Calculated properties

| crystal | symmetry | case | functional | remark | result | measured |
|---|---|---|---|---|---|---|
| Cd2SSe | P3m1 | - | PBEsol | without LO-TO splitting | ω_max(Γ) 263 cm-1 | - |
| O5 Sn1 W1 | No. 31 | - | PBE | - | harmonic average of the effective mass of holes over crystal directions 2.493 mₑ | - |
| N4 Nb2 W1 Zr1 | No. 8 | - | MACE-MPA-0 (machine-learned potential) | without LO-TO splitting | ω_max(Γ) 509 cm-1 | - |
| rhombohedral Sb | - | - | SCAN | doubtful: it includes the strain energy of another functional's geometry | E − E(Pm-3m) -23.31 meV/atom | - |
| Ge1 Se2 Sn1 | No. 11 | - | PBE+SOC | doubtful: it includes the strain energy of another functional's geometry | ΔEf -0.3 eV/atom | - |
| Mn1 Ni1 Rh1 Sn1 | No. 216 | biaxially strained by +3% in the (111) plane | PBEsol | - | lattice constant a 6.196 Å; density ρ 9.375 g/cm3; average distance from each atom to its closest neighbor 2.574 Å; shortest Ni–neighbor distance in the first coordination shell 2.553 Å; distance from Ni to its farthest first-shell neighbor 2.726 Å; ε⊥ (normal to the (111) plane) -1.951 % | - |
| Hf1 Se6 Ti1 | - | 2D sheet | PBEsol | - | ΔEf -0.9 eV/atom | - |
| Hf3ZrO8 | I-42m | on the lattice of Hf3TiO8 | rVV10+U | - | effective mass of electrons 1.00 mₑ | - |
| MgZnSn4O10 | Amm2 | +2% biaxial strain in the (001) plane, other dimensions held | r2SCAN | - | average distance from each atom to its closest neighbor 2.032 Å; shortest Zn–neighbor distance in the first coordination shell 1.965 Å; distance from Zn to its farthest first-shell neighbor 2.392 Å | - |
| Ge1 O4 Sn1 | No. 31 | biaxially strained by -2.4% in the (001) plane | HSE06@PBE | - | theoretical lowest direct bandgap 2.695 eV | - |
| Au1 Cu1 Ni4 Sn2 | No. 38 | - | PBEsol | - | distance from Cu to its farthest first-shell neighbor 2.817 Å | - |
| Bi2 Mg2 Yb1 | No. 164 | biaxially strained by +1.2% in the (0001) plane | PBE | - | lattice constant a 4.823 Å; unit-cell parameter c 7.604 Å; density ρ 6.935 g/cm3; average distance from each atom to its closest neighbor 3.036 Å; shortest Bi–neighbor distance in the first coordination shell 2.968 Å; distance from Bi to its farthest first-shell neighbor 3.309 Å | unstrained Bi2 Mg2 Yb1 (CaAl2Si2 type, trigonal, P-3m1): a = 4.732, c = 7.665 Å (300 K, neutron powder diffraction) |
| HfZrTi2O8 | Cmm2 | - | MS2 | - | harmonic average of the effective mass of holes over crystal directions 2.262 mₑ | - |
| C1 N1 Ta2 | No. 187 | +1.2% axial strain in the [0001] direction | SevenNet-0 (machine-learned potential) | - | ΔE vs. the undeformed cell 2.548 meV/atom; uniaxial stress (+ tensile, − compressive) 5.929 GPa | - |
| La1 O6 Pb2 Ta1 | No. 25 | - | PBE | - | volume 18 Å³/atom | - |
| C1 In2 S1 | No. 156 | biaxially strained by +2% in the (0001) plane | MACE-MPA-0 (machine-learned potential) | - | lowest Γ-point phonon frequency excluding acoustic modes (imaginary reported as negative) 49.89 cm-1 | - |